CaCH2S3Cl (C2/m) by BLYP → mh* (harmonic average over directions) 1.120 m₀
GaAl3O6 (R3) by DFT-r2SCAN → calculated electronic band gap 5.65 eV [lab value: GaAl3O6 (alloy, R-3c): band gap 7.88 eV (film, XPS energy-loss onset)]
Zn7S2Se5 (R3m) by MACE-MPA-0 (machine-learned potential) → mean atomic volume 22.7 A^3/atom
CdI2-type rhodium ditelluride by DFT-PBE (remark: without LO-TO splitting) → highest-frequency Γ mode without LO–TO splitting 181 cm^-1
In2AsSb (P-4m2) by DFT (LDA) → modulus of rigidity (Hill average) 22.90 GPa, Young's modulus (Voigt–Reuss–Hill average) 59.91 GPa, c11 86.09 GPa, c12 28.72 GPa, c13 41.76 GPa, c33 72.00 GPa
TiMoS4 (P-6m2), +0.75% [11-20]/[1-100] shear strain by r2SCAN+D3(BJ) (remark: doubtful) → DOS near EF (about ±0.2 eV) 0.145 states/eV per atom
Li2CuClBr2 (P3m1) by DFT (LDA) (remark: doubtful) → mh* (harmonic average over directions) 1.885 m₀
Al4SbAs2P (P-42m) by PET-OMat-S (machine-learned potential) → lowest ω_opt(Γ) (< 0 if imaginary) 80.63 cm^-1
Ni2NBr (P3m1), under 20 GPa pressure by PET-MAD-S 1.6 (machine-learned potential) → mean atomic volume 12.3 A^3/atom
purple gold (AuAl2), [001] axis strained uniaxially by +0.75% by DFT-PBE (remark: without LO-TO splitting) → highest-frequency Γ mode without LO–TO splitting 253 cm^-1
Ga7PAs5Sb (R3m) by DFT (LDA) → calculated electronic band gap 0.00 eV
InAl2Sb2As (P3m1) by PBE+D4 → mean atomic volume 29.0 A^3/atom
Sn2GeTe3 (P-3m1), +3.6% [1-100]/[11-20] shear strain by CHGNet 0.3.0 (machine-learned potential) → strain-induced change in total energy 0.370 meV per atom, shear stress τ 0.089 GPa
gold by DFT-PBE → mean atomic volume 17.9 A^3/atom [lab value: volume 16.96 Å³/atom (diffraction)]
Ag2Cu3NiSn2 (Amm2), (001) in-plane biaxial strain of +2%, no out-of-plane cell relaxation by DFT-PBEsol → calculated electronic band gap 0.00 eV
GaB3N3P (P3m1) by r2SCAN+rVV10 → mh* (harmonic average over directions) 0.554 m₀